Simulation summary

C20H30N2O6P2 (P-1); r2SCAN+rVV10; elastic stiffness C45: 1.8 GPa; elastic stiffness C46: 0.1 GPa; elastic stiffness C56: 3.8 GPa
trigonal Al₂MgSrGe₂ (P3̄m1); r2SCAN; reflectance (λ = 450 nm): 61 %; reflectance (λ = 550 nm): 60 %; reflectance (λ = 633 nm): 57 %; reflectance (λ = 650 nm): 56 %
ZrVFe4 (F-43m); r2SCAN; Zr-site V_zz: 0.00 ×10²¹ V/m²; V-site V_zz: 0.00 ×10²¹ V/m²; Fe-site V_zz: -6.37 ×10²¹ V/m²; Fe-site field-gradient asymmetry parameter: 0.00
rhombohedral V₃Ta₂Ge (R3̄m); r2SCAN; plasma frequency ω_p: 3.14 eV; RMS Fermi velocity: 2.60 ×10⁵ m/s; bulk resistivity × electron mean free path: 14.0 ×10⁻¹⁶ Ω m²; minimum plasma frequency: 3.09 eV; Drude plasma energy (maximum over directions): 3.22 eV; ρλ along the most favorable axis: 13.7 ×10⁻¹⁶ Ω m²
orthorhombic AgKCs₂O₂ (Pnnm); r2SCAN+rVV10; E above hull: 48 meV atom⁻¹; crystal binding energy relative to isolated atoms: 2.94 eV per atom; ρ_calc: 4.89 g/cm3
monoclinic UCrSe₄ (P2/m); r2SCAN+rVV10; ΔH_f: -1.08 eV per atom
hexagonal Sn₂NiNb₆ (P6̄2m); r2SCAN; ε″ (interband, 0.5 eV): 79; ε″ (interband, 0.75 eV): 44; ε″ (interband, 1 eV): 43; ε″ (interband, 1.25 eV): 40; ε″ (interband, 1.5 eV): 36; ε″ (interband, 2 eV): 26
hexagonal Zn₃Au₃Cu₂ (P6̄2m); r2SCAN; Cu–Zn nearest-neighbor distance: 2.53 Å; Au–Zn nearest-neighbor distance: 2.67 Å
Sr4Ag (Fdd2); r2SCAN; volume per atom: 49.6 Å^3/atom
cubic Fe₂Ta₄N (Fd3̄m); r2SCAN; rigidity modulus: 134 GPa; Young's modulus E: 338 GPa; transverse contraction ratio: 0.27; ρ_calc: 14.4 g/cm3; bulk modulus B: 241 GPa; Ranganathan–Ostoja-Starzewski anisotropy index: 0.02
monoclinic WLa₂O₆ (P2/c); r2SCAN; K/μ: 2.31; longitudinal acoustic velocity: 5.37 km/s; sound velocity v_T (shear mode): 2.82 km/s; mean sound speed: 3.15 km/s; Debye temperature (Θ_D): 386 K; glass limit of κ_lat: 1.0 W/m-K
tetragonal PdRhNi (I4mm); r2SCAN; resistivity × MFP, worst axis: 10.8 ×10⁻¹⁶ Ω m²; transport spin polarization P_t: 19 %
monoclinic Pt₂Pd₈V (C2/m); r2SCAN; unsigned on-site spin magnetic moment (V, w/ SOC): 1.25 μB; unsigned on-site spin magnetic moment (Pt, w/ SOC): 0.14 μB; spin contribution to the total magnetic moment with SOC: 0.33 μB per formula unit
tetragonal Zn₂LaSi₂ (P4/nmm); r2SCAN (remark: metallic, and in good metals electrons carry most of the heat); K/μ: 2.00; longitudinal acoustic velocity: 4.96 km/s; sound velocity v_T (shear mode): 2.71 km/s; mean sound speed: 3.03 km/s; Debye temperature (Θ_D): 339 K; glass limit of κ_lat: 0.82 W/m-K
tetragonal In₂NbHf (P4/mmm); r2SCAN; indium 5p occupation number per atom: 2.2; barycentre of the filled part of the In 5p band referenced to the Fermi energy: -3.38 eV
triclinic Ca₂CuTe₄O₁₀F₂ (P1̄); r2SCAN+U; volume per atom: 16.4 Å^3/atom
rhombohedral ZnAu₄Sc₂Y (R3̄m); r2SCAN; width of the energy range where the principal components of Re ε differ in sign: 0.00 eV; interband ε_2 averaged over 800–2500 nm: 51
triclinic TiNa₂KF₆ (P1); r2SCAN+U; μ_Ti: 0.72 μB
tetragonal SnInRu₂ (P4/mmm); r2SCAN; unscreened Drude ħω_p: 5.75 eV; lowest of the three principal unscreened plasma energies: 5.68 eV; lowest plasmon energy ħω_pl: 16.53 eV; α_s (opaque sample): 48 %; visible light transmittance of a 10 nm film: 26 %; width of the energy range where the principal components of Re ε differ in sign: 0.00 eV
fergusonite lanthanum orthoniobate (C2/c); GW (G₀W₀@r2SCAN); calculated electronic band gap: 5.84 eV; vs experiment: band gap 4.35 eV (monoclinic fergusonite, powder, UV-vis diffuse reflectance)
Ni15ZnSi4 (P4/mmm); r2SCAN; saturation magnetisation μ_0M_s: 0.14 T; DOS spin polarization at E_F: -65 %
tetragonal RuNiLaSi₂ (I4̄m2); r2SCAN; La-site V_zz: -6.24 ×10²¹ V/m²; La-site field-gradient asymmetry parameter: 0.00; La quadrupolar coupling magnitude: 31.1 MHz; highest nuclear quadrupole resonance frequency of lanthanum: 6.66 MHz; Ni-site V_zz: -2.38 ×10²¹ V/m²; Ni-site field-gradient asymmetry parameter: 0.00
tetragonal AuMg₄Ge (P4/mmm); r2SCAN; average partial charge on magnesium by Bader partitioning: 1.51 e; average partial charge on gold by Bader partitioning: -3.14 e; average partial charge on germanium by Bader partitioning: -2.89 e
monoclinic ZnAgBr₃ (C2/m); r2SCAN+rVV10 shifted to the HSE06 gap; long-wavelength index of refraction: 1.96; ε_inf: 3.86; index of refraction at 589 nm: 2.02; optical birefringence (λ → ∞): 0.067; refractive-index anisotropy at 589 nm: 0.075; Abbe number (ν_d): 25
tetragonal Ni₉ZrSb₂ (P4/mmm); r2SCAN; volume per atom: 12.7 Å^3/atom
La2Co2O3Se2 (I4/mmm); r2SCAN; band gap pressure coefficient: -15.9 meV/GPa; calculated band gap volume deformation potential: 1.30 eV; calculated dE_g^dir/d ln V: 1.23 eV; d(log moment)/d(log volume): 0.13; bulk modulus B: 81.9 GPa
Na2PbUTe4 (P2/m); r2SCAN+rVV10; electron effective mass along b: 2.8 m_0; electron effective mass along [101̄]: 30 m_0
orthorhombic Al₂NiHo (Cmcm); r2SCAN; Al quadrupolar coupling magnitude: 7.66 MHz; highest nuclear quadrupole resonance frequency of aluminum: 2.29 MHz
L10 CdPt; r2SCAN; Cd-site V_zz: -5.63 ×10²¹ V/m²; Cd-site field-gradient asymmetry parameter: 0.00
tetragonal RhRu₄Ti₅ (P4/mmm); r2SCAN; rigidity modulus: 106 GPa; Young's modulus E: 274 GPa; transverse contraction ratio: 0.30; ρ_calc: 8.57 g/cm3; bulk modulus B: 226 GPa; Ranganathan–Ostoja-Starzewski anisotropy index: 0.24
monoclinic Co₂TeO₃ (C2/c); r2SCAN+U; electron effective mass m*: 0.79 m_0
monoclinic Ga₃Pt₄Sc₂ (C2/m); r2SCAN; Sc-site V_zz: 4.79 ×10²¹ V/m²; Sc-site field-gradient asymmetry parameter: 0.01; Sc quadrupolar coupling magnitude: 25.5 MHz; highest nuclear quadrupole resonance frequency of scandium: 5.46 MHz